{"formula": "Ba2PtO4", "sg": "Cmmm", "xc": "DFT-HSE06", "density ρ [g cm⁻³]": 6.583, "mean nearest-neighbor separation [angstrom]": 2.231, "lattice parameter a [angstrom]": 7.981, "unit-cell edge length b [angstrom]": 10.00, "unit-cell parameter c [angstrom]": 3.373, "⟨d_NN⟩ (Ba site, 6-fold coordination) [angstrom]": 2.636}
{"formula": "In6ZnGeN8", "sg": "P-42m", "xc": "DFT-r2SCAN", "density ρ [g cm⁻³]": 6.716, "mean nearest-neighbor separation [angstrom]": 2.037, "lattice parameter a [angstrom]": 4.881, "unit-cell parameter c [angstrom]": 9.747, "⟨d_NN⟩ (In site, 4-fold coordination) [angstrom]": 2.161}
{"formula": "CuCdInS3", "sg": "Cm", "xc": "DFT-r2SCAN", "density ρ [g cm⁻³]": 4.745, "mean nearest-neighbor separation [angstrom]": 2.373, "lattice parameter a [angstrom]": 13.28, "unit-cell edge length b [angstrom]": 3.999, "unit-cell parameter c [angstrom]": 5.631, "lattice angle β of the conventional cell [deg]": 115.1}
{"formula": "ZrIr2As2", "sg": "I4/mmm", "xc": "DFT-r2SCAN", "density ρ [g cm⁻³]": 12.00, "mean nearest-neighbor separation [angstrom]": 2.581, "lattice parameter a [angstrom]": 3.919, "unit-cell parameter c [angstrom]": 11.27, "⟨d_NN⟩ (Ir site, 4-fold coordination) [angstrom]": 2.457}
{"formula": "Fr2CuAgTiSe4", "sg": "C222", "xc": "DFT-HSE06", "density ρ [g cm⁻³]": 5.857, "mean nearest-neighbor separation [angstrom]": 2.737, "lattice parameter a [angstrom]": 6.325, "unit-cell edge length b [angstrom]": 14.71, "unit-cell parameter c [angstrom]": 5.981, "⟨d_NN⟩ (Se site, 3-fold coordination) [angstrom]": 2.527}
{"formula": "WPt2Ni", "sg": "I-4m2", "xc": "DFT-r2SCAN", "density ρ [g cm⁻³]": 18.60, "mean nearest-neighbor separation [angstrom]": 2.679, "lattice parameter a [angstrom]": 3.788, "unit-cell parameter c [angstrom]": 7.872, "⟨d_NN⟩ (W site, 12-fold coordination) [angstrom]": 2.714}
{"formula": "AlGa4N4P", "sg": "Cm", "xc": "DFT-r2SCAN", "density ρ [g cm⁻³]": 5.168, "mean nearest-neighbor separation [angstrom]": 1.975, "lattice parameter a [angstrom]": 17.25, "unit-cell edge length b [angstrom]": 3.291, "unit-cell parameter c [angstrom]": 4.612, "lattice angle β of the conventional cell [deg]": 105.4}
{"formula": "La2Y2BiSb", "sg": "Imma", "xc": "DFT-r2SCAN", "density ρ [g cm⁻³]": 6.780, "mean nearest-neighbor separation [angstrom]": 3.318, "lattice parameter a [angstrom]": 6.572, "unit-cell edge length b [angstrom]": 6.573, "unit-cell parameter c [angstrom]": 17.83, "mean separation ⟨d⟩ between bismuth and its 9 closest neighbors [angstrom]": 3.360}
{"formula": "Cu2MgSnSSe3", "sg": "Cm", "xc": "DFT-r2SCAN", "density ρ [g cm⁻³]": 4.842, "mean nearest-neighbor separation [angstrom]": 2.383, "lattice parameter a [angstrom]": 8.094, "unit-cell edge length b [angstrom]": 8.106, "unit-cell parameter c [angstrom]": 6.928, "lattice angle β of the conventional cell [deg]": 125.6}
{"formula": "ZrNbB4", "sg": "Pmmm", "case": "superlattice with 1/1 periodicity", "xc": "DFT-r2SCAN", "density ρ [g cm⁻³]": 6.467, "mean nearest-neighbor separation [angstrom]": 2.026, "lattice parameter a [angstrom]": 3.130, "unit-cell edge length b [angstrom]": 3.438, "unit-cell parameter c [angstrom]": 5.425, "mean separation ⟨d⟩ between zirconium and its 12 closest neighbors [angstrom]": 2.502}
{"formula": "WRu3O8", "sg": "Immm", "xc": "DFT-r2SCAN", "density ρ [g cm⁻³]": 7.934, "mean nearest-neighbor separation [angstrom]": 1.922, "lattice parameter a [angstrom]": 5.822, "unit-cell edge length b [angstrom]": 6.582, "unit-cell parameter c [angstrom]": 6.718, "⟨d_NN⟩ (W site, 6-fold coordination) [angstrom]": 1.932}
{"formula": "double perovskite Ba2YSbO6", "xc": "DFT-r2SCAN", "density ρ [g cm⁻³]": 6.438, "mean nearest-neighbor separation [angstrom]": 2.214, "lattice parameter a [angstrom]": 8.433, "⟨d_NN⟩ (Y site, 6-fold coordination) [angstrom]": 2.225, "measured": "a = 8.403 Å"}
{"formula": "Ti3S2Te4", "sg": "P3m1", "xc": "rVV10", "density ρ [g cm⁻³]": 5.231, "mean nearest-neighbor separation [angstrom]": 2.641, "lattice parameter a [angstrom]": 3.682, "unit-cell parameter c [angstrom]": 19.42, "avg. 1NN shell distance (Ti site) [angstrom]": 2.609}
{"formula": "RbSnScF6", "sg": "P1", "xc": "DFT-PBEsol", "density ρ [g cm⁻³]": 3.817, "mean nearest-neighbor separation [angstrom]": 2.106, "unit-cell edge length b [angstrom]": 5.899, "unit-cell parameter c [angstrom]": 5.912, "⟨d_NN⟩ (Sc site, 6-fold coordination) [angstrom]": 2.025}
{"formula": "BaAg2SiSeS3", "sg": "Cm", "xc": "DFT-HSE06", "density ρ [g cm⁻³]": 4.795, "mean nearest-neighbor separation [angstrom]": 2.401, "lattice parameter a [angstrom]": 8.228, "unit-cell edge length b [angstrom]": 9.607, "unit-cell parameter c [angstrom]": 6.331, "lattice angle β of the conventional cell [deg]": 129.6}
{"formula": "TiTe", "sg": "I41md", "xc": "DFT-r2SCAN", "density ρ [g cm⁻³]": 6.868, "mean nearest-neighbor separation [angstrom]": 2.792, "lattice parameter a [angstrom]": 3.654, "unit-cell parameter c [angstrom]": 12.71, "⟨d_NN⟩ (Ti site, 6-fold coordination) [angstrom]": 2.794}
{"formula": "Cu2InGaO4", "sg": "C2/m", "xc": "DFT-r2SCAN", "density ρ [g cm⁻³]": 6.310, "mean nearest-neighbor separation [angstrom]": 1.902, "lattice parameter a [angstrom]": 11.65, "unit-cell edge length b [angstrom]": 3.132, "unit-cell parameter c [angstrom]": 5.477, "lattice angle β of the conventional cell [deg]": 98.50}
{"formula": "Sn2InN", "sg": "R-3m", "xc": "DFT-r2SCAN", "density ρ [g cm⁻³]": 7.301, "mean nearest-neighbor separation [angstrom]": 2.625, "lattice parameter a [angstrom]": 3.279, "unit-cell parameter c [angstrom]": 26.84, "⟨d_NN⟩ (Sn site, 3-fold coordination) [angstrom]": 2.407}
{"formula": "CdZnTe2", "sg": "P-4m2", "xc": "DFT-r2SCAN", "density ρ [g cm⁻³]": 5.656, "mean nearest-neighbor separation [angstrom]": 2.707, "lattice parameter a [angstrom]": 4.461, "unit-cell parameter c [angstrom]": 6.386, "shortest interatomic distance involving Cd [angstrom]": 2.821}
{"formula": "AgCu2AsSe4", "sg": "Pmn21", "xc": "DFT-PBEsol", "density ρ [g cm⁻³]": 5.863, "mean nearest-neighbor separation [angstrom]": 2.394, "lattice parameter a [angstrom]": 8.043, "unit-cell edge length b [angstrom]": 6.752, "unit-cell parameter c [angstrom]": 6.528, "⟨d_NN⟩ (Se site, 4-fold coordination) [angstrom]": 2.440}
{"formula": "In3SeS", "sg": "P2/m", "xc": "DFT-r2SCAN", "density ρ [g cm⁻³]": 5.823, "mean nearest-neighbor separation [angstrom]": 2.798, "lattice parameter a [angstrom]": 6.942, "unit-cell edge length b [angstrom]": 4.010, "unit-cell parameter c [angstrom]": 9.616, "lattice angle β of the conventional cell [deg]": 104.0}
{"formula": "potassium hexafluoroaurate", "sg": "R-3", "xc": "DFT-r2SCAN", "density ρ [g cm⁻³]": 4.976, "mean nearest-neighbor separation [angstrom]": 2.030, "lattice parameter a [angstrom]": 7.461, "unit-cell parameter c [angstrom]": 7.269, "⟨d_NN⟩ (K site, 12-fold coordination) [angstrom]": 2.890, "measured": "a = 7.496 Å (single crystal, 200 K, single-crystal XRD)"}
{"formula": "CaSrMgMoO6", "sg": "F-43m", "xc": "DFT-r2SCAN", "density ρ [g cm⁻³]": 4.752, "mean nearest-neighbor separation [angstrom]": 2.087, "lattice parameter a [angstrom]": 7.834, "⟨d_NN⟩ (Ca site, 12-fold coordination) [angstrom]": 2.770}
{"formula": "SrMgZnN2", "sg": "I4mm", "xc": "DFT-HSE06", "density ρ [g cm⁻³]": 4.197, "mean nearest-neighbor separation [angstrom]": 2.004, "lattice parameter a [angstrom]": 3.621, "unit-cell parameter c [angstrom]": 12.39, "⟨d_NN⟩ (Mg site, 5-fold coordination) [angstrom]": 2.501}
{"formula": "Na2SeI4", "sg": "I4/mmm", "xc": "DFT-r2SCAN", "density ρ [g cm⁻³]": 3.954, "mean nearest-neighbor separation [angstrom]": 3.005, "lattice parameter a [angstrom]": 7.925, "unit-cell parameter c [angstrom]": 8.460, "⟨d_NN⟩ (Na site, 8-fold coordination) [angstrom]": 3.510}
{"formula": "TaIrCu4", "sg": "F-43m", "xc": "DFT-r2SCAN", "density ρ [g cm⁻³]": 13.83, "mean nearest-neighbor separation [angstrom]": 2.502, "lattice parameter a [angstrom]": 6.703, "⟨d_NN⟩ (Ir site, 16-fold coordination) [angstrom]": 2.809}
{"formula": "Ni3PtN", "sg": "Pm-3m", "xc": "DFT-r2SCAN", "density ρ [g cm⁻³]": 11.99, "mean nearest-neighbor separation [angstrom]": 2.038, "lattice parameter a [angstrom]": 3.764, "⟨d_NN⟩ (Ni site, 2-fold coordination) [angstrom]": 1.882}
{"formula": "Sn2GeSi2C", "sg": "Cm", "xc": "DFT-r2SCAN", "density ρ [g cm⁻³]": 4.970, "mean nearest-neighbor separation [angstrom]": 2.166, "mean separation ⟨d⟩ between germanium and its 2 closest neighbors [angstrom]": 2.224, "mean separation ⟨d⟩ between tin and its 2 closest neighbors [angstrom]": 2.569}
{"formula": "CaNaSCl", "sg": "R3m", "xc": "r2SCAN+rVV10", "density ρ [g cm⁻³]": 2.265, "mean nearest-neighbor separation [angstrom]": 2.781, "lattice parameter a [angstrom]": 4.005, "unit-cell parameter c [angstrom]": 20.67, "⟨d_NN⟩ (Na site, 3-fold coordination) [angstrom]": 2.796}
{"formula": "Ca2ZnSi", "sg": "Amm2", "xc": "DFT-r2SCAN", "density ρ [g cm⁻³]": 2.860, "mean nearest-neighbor separation [angstrom]": 2.793, "lattice parameter a [angstrom]": 4.190, "unit-cell edge length b [angstrom]": 4.412, "unit-cell parameter c [angstrom]": 10.90, "⟨d_NN⟩ (Zn site, 2-fold coordination) [angstrom]": 2.472}
{"formula": "Pt9CdIn2", "sg": "P-3m1", "xc": "DFT-r2SCAN", "density ρ [g cm⁻³]": 17.99, "mean nearest-neighbor separation [angstrom]": 2.821, "lattice parameter a [angstrom]": 5.675, "unit-cell parameter c [angstrom]": 6.941, "mean separation ⟨d⟩ between indium and its 12 closest neighbors [angstrom]": 2.833, "mean separation ⟨d⟩ between cadmium and its 12 closest neighbors [angstrom]": 2.842}
{"formula": "SnSi4", "sg": "C2/m", "xc": "DFT-r2SCAN", "density ρ [g cm⁻³]": 3.381, "mean nearest-neighbor separation [angstrom]": 2.394, "lattice parameter a [angstrom]": 13.29, "unit-cell edge length b [angstrom]": 3.996, "unit-cell parameter c [angstrom]": 9.819, "lattice angle β of the conventional cell [deg]": 119.5}